Simulation summary

DFT (PBEsol) gives ordered Cd0.5Zn0.5Te (space group P3m1) a volumetric mass density of 5.797 g/cm³, a mean nearest-neighbor separation of 2.679 Å, an a of 4.422 Å, a c lattice constant of 7.324 Å and a Cd-site bond length averaged over the 4 nearest neighbours of 2.780 Å.

DFT (PBEsol) gives Al1 Cu1 (space group P3m1) a volumetric mass density of 5.580 g/cm³, a mean nearest-neighbor separation of 2.533 Å, an a of 2.744 Å, a c lattice constant of 8.261 Å and a Cu-site bond length averaged over the 12 nearest neighbours of 2.638 Å. In experiments on Al1 Cu1 (body-centered orthorhombic), the density is 5.13 g/cm³.

DFT (PBEsol) gives ilmenite-type zinc metasilicate (space group R-3) a volumetric mass density of 5.200 g/cm³, a mean nearest-neighbor separation of 1.819 Å, an a of 4.765 Å, a c lattice constant of 13.78 Å and a Zn-site bond length averaged over the 6 nearest neighbours of 2.140 Å. Experiment gives ZnSiO3 (R-3) a density of 5.253 g/cm³ (ilmenite, X-ray density, powder X-ray diffraction) and a = 4.746, c = 13.757 Å (ilmenite).

DFT (PBEsol) gives NbC (space group P-6m2) a volumetric mass density of 7.677 g/cm³, a mean nearest-neighbor separation of 2.258 Å, an a of 3.027 Å, a c lattice constant of 2.860 Å and a C-site bond length averaged over the 6 nearest neighbours of 2.258 Å. As measured, NbC (Fm-3m) has a density of 7780 kg/m³, or 7.78 g/cm³ (298 K).

DFT (PBEsol) predicts that beta-zirconium (space group Im-3m) has a volumetric mass density of 6.950 g/cm³, a mean nearest-neighbor separation of 3.048 Å, an a of 3.519 Å and a d_min(Zr–any atom) of 3.048 Å. Experiment gives it a density of 6.45 g/cm³ (β, high-temperature phase, first solid formed on freezing) and a = 3.62 Å (β, bcc, phase stable above 867 C).

DFT (PBEsol) predicts that Al2 As1 In1 Sb2 (space group I-4m2) has a volumetric mass density of 4.708 g/cm³, a mean nearest-neighbor separation of 2.614 Å, an a of 4.331 Å, a c lattice constant of 18.32 Å and a Sb-site bond length averaged over the 4 nearest neighbours of 2.713 Å.

DFT (PBEsol) predicts that Ag2 Pb1 S2 (space group P-3m1) has a volumetric mass density of 7.596 g/cm³, a mean nearest-neighbor separation of 2.674 Å, an a of 4.202 Å, a c lattice constant of 6.963 Å and a Pb-site bond length averaged over the 6 nearest neighbours of 2.953 Å.

DFT (PBEsol) gives cubic zirconium trialuminide a volumetric mass density of 4.244 g/cm³, a mean nearest-neighbor separation of 2.877 Å, an a of 4.069 Å and a Zr-site bond length averaged over the 12 nearest neighbours of 2.877 Å. Experiment gives it a = 4.073 Å (L1_2, metastable cubic phase). Experiment gives ZrAl3 (I4/mmm) a density of 4.098 g/cm³ (X-ray density).

r2SCAN meta-GGA gives Al1 Rh1 Ru1 Ti1 (space group P4mm) a volumetric mass density of 8.306 g/cm³, a mean nearest-neighbor separation of 2.609 Å, an a of 3.051 Å, a c lattice constant of 5.989 Å and a Ti-site bond length averaged over the 14 nearest neighbours of 2.803 Å.

DFT (PBEsol) predicts that N4 Sc3 Zr1 (space group Pm-3m) has a volumetric mass density of 5.178 g/cm³, a mean nearest-neighbor separation of 2.245 Å, an a of 4.489 Å, an avg. distance from Zr to its 6 NNs of 2.245 Å and an avg. distance from Sc to its 6 NNs of 2.245 Å.

DFT (PBEsol) predicts that C1 Hf2 N2 V1 (space group P3m1) has a volumetric mass density of 11.61 g/cm³, a mean nearest-neighbor separation of 2.169 Å, an a of 3.143 Å, a c lattice constant of 7.489 Å and a V-site bond length averaged over the 6 nearest neighbours of 2.146 Å.

r2SCAN meta-GGA gives C1 N1 Ti4 V2 (space group P-3m1) a volumetric mass density of 5.099 g/cm³, a mean nearest-neighbor separation of 2.268 Å, an a of 2.932 Å, a c lattice constant of 13.97 Å and a V-site bond length averaged over the 12 nearest neighbours of 2.882 Å.

r2SCAN meta-GGA gives N1 Ru1 W1 (space group P4/nmm) a volumetric mass density of 14.31 g/cm³, a mean nearest-neighbor separation of 2.308 Å, an a of 2.823 Å, a c lattice constant of 8.702 Å and a mean first-shell distance at the Ru site of 2.682 Å.

DFT (PBEsol) gives delta-hafnium nitride a volumetric mass density of 14.02 g/cm³, a mean nearest-neighbor separation of 2.251 Å, an a of 4.501 Å and a N-site bond length averaged over the 6 nearest neighbours of 2.251 Å. Measurements on it find a density of 13.8 g/cm³ and a = 4.526 Å (cubic).

DFT (PBEsol) predicts that lead(II) sulfide (space group P6_3/mmc) has a volumetric mass density of 7.650 g/cm³, a mean nearest-neighbor separation of 2.967 Å, an a of 4.062 Å, a c lattice constant of 7.269 Å and a d_min(Pb–any atom) of 2.967 Å. As measured, PbS (rock salt, Fm-3m) has a density of 7.6 g/cm³ (300 K).

DFT (PBEsol) predicts that ordered Sr0.25Ca0.75 (space group Pm-3m) has a volumetric mass density of 1.996 g/cm³, a mean nearest-neighbor separation of 3.939 Å, an a of 5.571 Å, an avg. distance from Ca to its 12 NNs of 3.939 Å and an avg. distance from Sr to its 12 NNs of 3.939 Å.

r2SCAN meta-GGA predicts that K3Sb (space group P63/mmc) has a volumetric mass density of 2.307 g/cm³, a mean nearest-neighbor separation of 3.545 Å, an a of 6.074 Å, a c lattice constant of 10.77 Å and a mean first-shell distance at the K site of 3.854 Å. In the lab, K3Sb (P63/mmc) shows a density of 2.35 g/cm³ (hexagonal, calculated from crystal structure) and a = 6.03, c = 10.69 Å (α).

DFT (PBEsol) gives CuAl2-type Ta2Ni a volumetric mass density of 15.30 g/cm³, a mean nearest-neighbor separation of 2.543 Å, an a of 6.162 Å, a c lattice constant of 4.809 Å and a Ta-site bond length averaged over the 15 nearest neighbours of 2.966 Å. Experiment gives it a = 6.216, c = 4.872 Å (diffraction).

DFT (PBEsol) predicts that Ag2 Cd1 S2 (space group P-3m1) has a volumetric mass density of 6.813 g/cm³, a mean nearest-neighbor separation of 2.641 Å, an a of 4.034 Å, a c lattice constant of 6.784 Å and a Cd-site bond length averaged over the 6 nearest neighbours of 2.742 Å.

DFT (PBEsol) predicts that C1 Hf2 N2 Nb1 (space group P3m1) has a volumetric mass density of 11.94 g/cm³, a mean nearest-neighbor separation of 2.221 Å, an a of 3.185 Å, a c lattice constant of 7.758 Å and a Nb-site bond length averaged over the 6 nearest neighbours of 2.246 Å.

DFT (PBEsol) gives Ag1 Al1 Nb1 Ru1 (space group I-4m2) a volumetric mass density of 8.816 g/cm³, a mean nearest-neighbor separation of 2.685 Å, an a of 3.797 Å, a c lattice constant of 8.594 Å and a Nb-site bond length averaged over the 12 nearest neighbours of 2.806 Å.

DFT (PBEsol) gives boron nitride (space group F-43m) (-1.2% axial strain in the [110] direction) a volumetric mass density of 3.553 g/cm³, a mean nearest-neighbor separation of 1.551 Å, a shortest B–neighbor distance in the first coordination shell of 1.551 Å, a first-shell B bond distance (max.) of 1.561 Å and a mean transverse normal strain of 0.133 %. Experimentally, unstrained BN (cubic, F-43m) has a density of 3400 kg/m³.

DFT (PBEsol) gives As1 Mo2 N1 (space group P-6m2) a volumetric mass density of 9.245 g/cm³, a mean nearest-neighbor separation of 2.280 Å, an a of 3.014 Å, a c lattice constant of 6.411 Å and a N-site bond length averaged over the 6 nearest neighbours of 2.186 Å.

DFT (PBEsol) gives As1 Ga2 N1 (space group P-4m2) a volumetric mass density of 5.779 g/cm³, a mean nearest-neighbor separation of 2.133 Å, an avg. distance from As to its 4 NNs of 2.368 Å and an avg. distance from N to its 4 NNs of 2.055 Å.

DFT (PBEsol) predicts that Ti3Sb (space group Pm-3n) has a volumetric mass density of 6.440 g/cm³, a mean nearest-neighbor separation of 2.653 Å, an a of 5.153 Å and a Ti-site bond length averaged over the 14 nearest neighbours of 2.994 Å. Experimentally, it has a = 5.223 Å (A15).

DFT (PBEsol) predicts that lanthanum hexaboride (space group Pm-3m) (+2% axial strain in the [001] direction) has a volumetric mass density of 4.718 g/cm³, a mean nearest-neighbor separation of 1.858 Å, a shortest La–neighbor distance in the first coordination shell of 3.037 Å, a first-shell La bond distance (max.) of 3.061 Å and a mean transverse normal strain of -0.092 %. In experiments on unstrained LaB6 (cubic, Pm-3m), the density is 4.71 g/cm³.

DFT (PBEsol) predicts that rock-salt YS (space group Fm-3m) has a volumetric mass density of 4.936 g/cm³, a mean nearest-neighbor separation of 2.730 Å, an a of 5.460 Å and a S-site bond length averaged over the 6 nearest neighbours of 2.730 Å. Experimentally, it has a density of 4.92 g/cm³ (cubic) and a = 5.492 Å.

r2SCAN meta-GGA gives NaCl-type cesium fluoride (-1% biaxial strain parallel to (001)) a volumetric mass density of 4.708 g/cm³, a mean nearest-neighbor separation of 2.977 Å, a shortest F–neighbor distance in the first coordination shell of 2.977 Å, a first-shell F bond distance (max.) of 3.023 Å and an out-of-plane strain ε_⊥ for the (001) orientation of 0.519 %. As measured, unstrained CsF (Fm-3m) has a density of 4.64 g/cm³ (single crystal).

DFT (PBEsol) gives AlB2-type scandium diboride a volumetric mass density of 3.739 g/cm³, a mean nearest-neighbor separation of 2.041 Å, an a of 3.129 Å, a c lattice constant of 3.488 Å and a Sc-site bond length averaged over the 12 nearest neighbours of 2.511 Å. In the lab, ScB2 (P6/mmm) shows a density of 3.65 g/cm³ and a = 3.146, c = 3.518 Å (hexagonal).

DFT (PBEsol) predicts that Al5 Rh1 Sc2 (space group I4/mmm) has a volumetric mass density of 4.174 g/cm³, a mean nearest-neighbor separation of 2.831 Å, an a of 5.661 Å, a c lattice constant of 8.137 Å, an avg. distance from Rh to its 12 NNs of 2.846 Å and an avg. distance from Al to its 12 NNs of 2.846 Å.

DFT (PBEsol) predicts that Ca1 Cd2 P2 (space group P-3m1) has a volumetric mass density of 5.002 g/cm³, a mean nearest-neighbor separation of 2.672 Å, an a of 4.252 Å, a c lattice constant of 6.931 Å and a Cd-site bond length averaged over the 4 nearest neighbours of 2.643 Å. Experiment gives it a density of 4.87 g/cm³ (CaAl2Si2 type, X-ray density, X-ray diffraction) and a = 4.277, c = 7.031 Å (diffraction).

DFT (PBEsol) predicts that gold has a volumetric mass density of 19.24 g/cm³, a mean nearest-neighbor separation of 2.886 Å, an a of 4.082 Å and an Au-site bond length averaged over the 12 nearest neighbours of 2.886 Å. In experiments on it, the density is 19.32 g/cm³ (ccp, 293 K) and a = 4.08 Å (fcc).